DFT results

Within PBE, a (001)-oriented monoclinic zirconia surface (#14) (7.8 Å film) is found to have an electron affinity of 3.24 eV. When ZrO2 (phase not stated) is measured, the electron affinity is 2.07 eV.
O4TiV (#65) was studied in PBE, where its density of states within about 0.2 eV of the Fermi level equals 0.492 states/eV per atom, its spin polarisation near the Fermi level equals 99.81 % and its largest spin moment on one atom equals 0.946 μB.
The neutral O vacancy (site 3 of 3) in tantalum pentoxide (#55) (28-atom cell) was studied in PBE, where its calculated widest gap near the Fermi level equals 2.070 eV and its calculated gap between filled and empty levels equals 1.081 eV. In the lab, undoped Ta2O5 (phase not stated) shows a band gap of 4.0 eV.
Within LDA, ordered W0.5Mo0.5Se2 (#6) (remark: doubtful: it includes the strain energy of another functional's geometry) is found to have an energy of formation of -0.67 eV/atom.
a (110)-oriented B1 barium sulfide surface (9.1 Å film) was studied in PBE+D3(BJ), where its electron affinity equals 1.77 eV. As measured, BaS (cubic, Fm-3m) has an electron affinity of 0.84 eV (800 K).
In substituting for Sn in Ag2PbSnSe4 (I-4) (1 in 4) was studied in PET-OMat-S (machine-learned potential), where its substitution energy equals -0.26 eV.
Within r²SCAN, a (101)-oriented CuAl2-type chromium diantimonide surface (#140) (10.6 Å film) is found to have a density of states within about 0.4 eV of the Fermi level of 0.586 states/eV per atom, a spin polarisation near the Fermi level of 6.14 % and a largest spin moment on one atom of 3.442 μB.
Within PBEsol, a (010)-oriented O4PtRh surface (#65) (12.8 Å film) is found to have a density of states within about 0.2 eV of the Fermi level of 0.609 states/eV per atom.
Within LDA, the (100) surface of PdAg3 (I4/mmm) (10.3 Å film) is found to have a density of states within about 0.2 eV of the Fermi level of 0.293 states/eV per atom.
Within LDA, a sheet of Zr2Sn2SSe7 (Cm) (1 layer) is found to have a work function of 6.09 eV.
a (11-20)-oriented CdMnSe2 surface (#160) (6.4 Å film) was studied in PBE, where its electron affinity equals 4.45 eV.
Within PET-MAD-S 1.6+D3(BJ) (machine-learned potential), a 2D sheet of 2H-tin disulfide (#164) (4 layers) is found to have a cleavage energy of 0.31 J/m2.
Within MACE-MPA-0 (machine-learned potential), ordered NiGe0.5Si0.5 (#26) is found to have a lowest optical phonon at the zone centre (negative if imaginary) of 121.4 cm⁻¹.
The (110) surface of PbBi (P4/mmm) (12.5 Å film) was studied in r²SCAN, where its work function equals 3.91 eV.
Within PBE, GeO8SiSn2 (#1) is found to have a mean distance from Ge to its 4 nearest neighbours of 1.761 Å.
a (110)-oriented bcc potassium surface (3.7 Å film) was studied in LDA, where its calculated band gap equals 0.00 eV. Measurements on bulk K (bcc, Im-3m) find a band gap of 0 eV (a metal, no gap).
Within HSE06@PBE, a sheet of Hf3ZrSe8 (C2/m) (1 layer) is found to have an electron affinity of 4.63 eV.
AlGaN5ScY2 (#8) was studied in LAK (remark: doubtful: it includes the strain energy of another functional's geometry), where its energy of formation equals -1.27 eV/atom.
a (0001)-oriented corundum-type rhodium(III) oxide surface (9.2 Å film) was studied in HSE06@PBE, where its calculated band gap equals 1.68 eV. Experiment gives bulk Rh2O3 (corundum, R-3c) an optical gap of 1.22 eV (298 K, indirect, reflectance).
A 2D sheet of Br4Hf2N4TiZr (#42) (1 layer) was studied in rev-vdW-DF2 (remark: doubtful), where its electron affinity equals 5.19 eV.
Al3S4 (I41/amd) was studied in PBEsol, where its density of states within about 0.4 eV of the Fermi level equals 0.233 states/eV per atom.
Within HSE06@PBE, ordered Mg0.5Zn0.5O (#156) is found to have a calculated smallest direct gap of 3.313 eV. Measurements on Mg0.5Zn0.5O (alloy, P63mc) find a band gap of 4.5 eV (film).
Within rigid-ion Morse (force field), a (111)-oriented alpha-lithium oxide surface (13.2 Å film) is found to have a surface energy of 0.65 J/m2.
Within LAK, a sheet of W3S4Se2 (Cm) (1 layer) (remark: doubtful) is found to have an electron affinity of 3.39 eV.